crystal	space group	lab value	theory	remark	result
tetragonal scheelite BiVO4	I4_1/a, No. 88	BiVO4 (Pbcn): volume = 13.44 Å³/atom (diffraction)	BLYP	-	cell volume per atom 13.6 Å³/atom
titanite-type CaSi2O5	C2/c, No. 15	CaSi2O5 (P-1): formation enthalpy = -2483 kJ/mol (by high-temperature oxide melt calorimetry)	hybrid DFT (HSE06)	-	formation energy -2.97 eV/atom
alpha-LiIO3	-	-	HSEsol	-	calculated direct gap E_g^dir 5.28 eV
NaSmP2S6	P2_1/c, No. 14	-	DFT (PBEsol)	4f levels left out	calculated E_g 2.68 eV
Be	P6_3/mmc, No. 194	volume = 8.11 Å³/atom (diffraction)	vdW-DF-cx	-	cell volume per atom 8.0 Å³/atom
rutile ZnF2	P4_2/mnm, No. 136	-	RPBE	the highest polar mode's	zone-center TO phonon frequency 317 1/cm
LaVI5O16	P2_1/c, No. 14	volume = 15.52 Å³/atom (293 K, diffraction)	DFT (PBE)	-	cell volume per atom 16.2 Å³/atom
perovskite YTiO3	Pnma	-	vdW-DF2	-	formation energy -3.56 eV/atom